We ran r²SCAN on GdO₃Sc (space group R3̄) and found that its per-atom electron population of the occupied O(2p) states is 4.9 and its occupied O 2p band center relative to the valence band maximum is -1.53 eV.

When AlGe₂LaZn (space group P3m1) is calculated with r²SCAN, the formation enthalpy is -0.56 eV atom⁻¹.

We ran r²SCAN on Co₄GaLa (space group P6/mmm) and found that its formation enthalpy is -0.13 eV atom⁻¹.

When As₄Ba₃Mg₂ (space group C2/m) is calculated with r²SCAN+rVV10, the elastic modulus c44 is 31.3 GPa, the elastic modulus c55 is 29.5 GPa, the elastic modulus c66 is 26.3 GPa, the elastic modulus c15 is 2.7 GPa, the elastic modulus c25 is -4.2 GPa and the elastic modulus c35 is 4.2 GPa.

We ran r²SCAN+rVV10 on ClCsEuI₂ (space group P4/mbm) and found that its electron mass m* in the basal (ab) plane is 0.41 m₀ and its electron effective mass along [001] is 2.2 m₀.

When Ca₃Ge₂In₃Rh (space group P6̄2m) is calculated with r²SCAN, the ρλ along the worst axis is 20.7 ×10⁻¹⁶ Ω m².

When BrNPa (space group R3̄m) is calculated with r²SCAN+rVV10, the mh (∥ ab) is 3.1 m₀ and the hole effective mass along c is 24 m₀.

When Al₂N₃Y (space group Cmc2₁) is calculated with r²SCAN, the mean Bader effective charge QB of Y is 2.03 e, the mean Bader effective charge QB of Al is 2.48 e and the mean Bader effective charge QB of N is -2.33 e.

When Cu₂ScZr (space group P4/mmm) is calculated with r²SCAN, the shear modulus μ is 38.3 GPa, the Young's modulus E is 103 GPa, the Poisson's coefficient ν is 0.34, the calculated density is 6.38 g/cm3, the bulk modulus is 108 GPa and the universal anisotropy index (5G_V/GR + KV/KR − 6) is 0.16.

When BBr₅Sc₄ (space group C2/m) is calculated with r²SCAN, the reflectance (λ = 450 nm) is 17 %, the reflectance (λ = 550 nm) is 22 %, the reflectance (λ = 633 nm) is 28 % and the reflectance (λ = 650 nm) is 30 %.

We ran r²SCAN on Li3CrNp2Se6 (space group C2/m) and found that its electron effective mass is 1.20 m₀.

When Ba2RhZrO6 (space group Fm-3m) is calculated with r²SCAN, the principal EFG component Vzz at the Ba site is 0.00 ×10²¹ V/m², the principal EFG component Vzz at the Rh site is 0.00 ×10²¹ V/m², the principal EFG component Vzz at the Zr site is 0.00 ×10²¹ V/m², the principal EFG component Vzz at the O site is 7.58 ×10²¹ V/m², the O-site field-gradient asymmetry parameter is 0.00 and the absolute value of the nuclear quadrupole coupling constant of oxygen is 4.69 MHz.

When Sr3Ga4O9 (space group P-1) is calculated with r²SCAN, the formation enthalpy is -2.55 eV atom⁻¹.

We ran r²SCAN on triclinic CaO₅Si₂ and found that its mean Bader effective charge QB of Ca is 1.63 e, its mean Bader effective charge QB of Si is 3.33 e and its mean Bader effective charge QB of O is -1.66 e.

We ran r²SCAN+rVV10 on Cl₂Cs₂I₄Te (space group I4/mmm) and found that its atomic volume is 40.4 A^3/atom.

We ran r²SCAN on InIr₄SnZn₂ (space group P4/mmm) and found that its C_abs/V of a small sphere in water (400–700 nm) is 16 μm²/μm³ and its C_abs/V of a small sphere in water (700–1350 nm) is 6.1 μm²/μm³.

We ran r²SCAN on BBiPd₄ (space group C2/c) and found that its elastic modulus c11 is 167 GPa, its elastic modulus c12 is 110 GPa, its elastic modulus c13 is 113 GPa, its elastic modulus c22 is 150 GPa, its elastic modulus c23 is 133 GPa and its elastic modulus c33 is 165 GPa.

We ran r²SCAN on MgSc2NbN4 (space group P2/m) and found that its formation enthalpy is -1.72 eV atom⁻¹.

When Cd₃Pb₃Y₂ (space group Pmmm) is calculated with r²SCAN, the Drude plasma energy ħΩ_p is 5.28 eV, the Fermi-surface rms average of vF is 8.03 ×10⁵ m/s, the electrical resistivity times electron MFP is 15.3 ×10⁻¹⁶ Ω m², the minimum plasma frequency is 5.20 eV, the max. plasma freq. is 5.35 eV and the resistivity scaling figure of merit ρλ for the best axis is 15.2 ×10⁻¹⁶ Ω m².

We ran r²SCAN on CoPt₃Sc₂Si₄ (space group P4̄m2) and found that its atomic volume is 15.6 A^3/atom.

When Mn5Rh6Sn (space group Immm) is calculated with r²SCAN, the mean Bader effective charge QB of Mn is 0.83 e, the mean Bader effective charge QB of Rh is -0.81 e and the mean Bader effective charge QB of Sn is 0.68 e.

We ran r²SCAN on Co₄GaZr (space group F4̄3m) and found that its mean Bader effective charge QB of Zr is 1.54 e, its mean Bader effective charge QB of Co is -0.37 e and its mean Bader effective charge QB of Ga is -0.05 e.

We ran r²SCAN on AuIn₂La (space group Cmcm) and found that its density of states at the Fermi energy is 0.43 per eV per atom.

We ran r²SCAN+rVV10 on Cs₃Sc₂Te₆Tm (space group C2/m) and found that its electron DOS effective mass is 1.5 m₀, its effective density of states in the conduction band at 300 K is 4.4e+19 cm⁻³, its E_CB2 − E_CB1 is 0.17 eV, its hole effective mass is 0.48 m₀, its DOS effective mass m*_DOS (holes) is 1.0 m₀ and its Nv at 300 K is 2.5e+19 cm⁻³.

When MnPdPt₂ (space group P4/mmm) is calculated with r²SCAN, the Mn spin moment magnitude (with SOC) is 3.93 Bohr magnetons.

We ran r²SCAN on Y2Ni4Ge3P (space group P4mm) and found that its absorptive part of the interband relative permittivity at 0.5 eV is 46, its absorptive part of the interband relative permittivity at 0.75 eV is 31, its absorptive part of the interband relative permittivity at 1 eV is 22, its absorptive part of the interband relative permittivity at 1.25 eV is 13, its absorptive part of the interband relative permittivity at 1.5 eV is 10 and its absorptive part of the interband relative permittivity at 2 eV is 12.

When La₆S₅ (space group C2/m) is calculated with HSE06, the calculated bandgap is 0.00 eV.

When MgPdAuZn (space group Pmmm) is calculated with r²SCAN, the N_4d(EF) of Pd in states/(eV·Pd atom) is 0.21, the N_5d(EF) of Au in states/(eV·Au atom) is 0.081 and the N_3d(EF) of Zn in states/(eV·Zn atom) is 0.007.

We ran r²SCAN+rVV10 on C₁₀H₇N₃ (space group P1̄) and found that its mean atoms-in-molecules (AIM) basin volume for C is 9.5 Å^3, its mean atoms-in-molecules (AIM) basin volume for H is 6.2 Å^3 and its mean atoms-in-molecules (AIM) basin volume for N is 18.2 Å^3.

We ran r²SCAN+U on AgMn₇O₁₂ (space group Im3̄) and found that its site-projected magnetic moment of O is -0.05 Bohr magnetons.

When MgTe (space group R3̄m) is calculated with r²SCAN+rVV10, the distance to the convex hull is 93 meV/atom, the cohesive energy of the solid is 3.10 eV atom⁻¹, the calculated density is 3.45 g/cm3 and the spin-orbit-corrected formation energy per atom is -0.927 eV atom⁻¹. As measured, MgTe (P63mc) has a formation enthalpy of -208 kJ/mol, or -1.08 eV/atom (powder, tabulated experimental enthalpy). As measured, MgTe (phase not stated) has a cohesive energy of 571 kJ/mol (heats of formation). As measured, MgTe (wurtzite, P63mc) has a density of 3.85 g/cm³.

When Al₃Cu₂Hf₃Ir (space group P6̄2m) is calculated with r²SCAN, the Drude plasma energy ħΩ_p is 3.22 eV, the Fermi-surface rms average of vF is 3.33 ×10⁵ m/s, the electrical resistivity times electron MFP is 17.2 ×10⁻¹⁶ Ω m², the minimum plasma frequency is 2.70 eV, the max. plasma freq. is 4.06 eV and the resistivity scaling figure of merit ρλ for the best axis is 11.8 ×10⁻¹⁶ Ω m².